First-principles data

r2SCAN predicts that hexagonal Al3Lu2Re (space group P6_3/mmc, no. 194) has a density of 9.20 g/cm³, an energy above competing phases of -28 meV/atom, a cohesive energy of 4.99 eV/atom and a states at Fermi level of 0.48 per eV per atom.
r2SCAN+rVV10 predicts that triclinic NaS4W (space group P1, no. 1) has an energy of formation of -0.77 eV per atom.
r2SCAN gives monoclinic PdTa6Te (space group P2_1/m, no. 11) a net moment of 0.00 μB per atom.
GW (G0W0@HSE06) predicts that monoclinic As4Cd (space group P2_1/c, no. 14) (start: HSE06) has a computed band gap of 0.40 eV.
r2SCAN predicts that orthorhombic CrO4P (space group Pnma, no. 62) has a largest atomic moment of 2.38 μB, a magnetisation of 0.00 T and a lead of parallel spins over the best other order of -5 meV per magnetic atom. As measured, CrO4P (Cmcm) has an ordered moment of 2.55 μB (for Cr, give or take 0.1, at 5 K, by neutron diffraction, on a powder).
r2SCAN+U gives monoclinic Mg17Ni18O36Rh (space group C2/m, no. 12) a density of 5.36 g/cm³ and an energy above competing phases of 25 meV/atom.
HSE06 gives Mg3Hg(SO4)4 (space group P-4m2) a computed band gap of 5.72 eV.
r2SCAN predicts that the (111) face of orthorhombic BCoCr (space group Pnma, no. 62) has a surface energy of 3.06 J/m².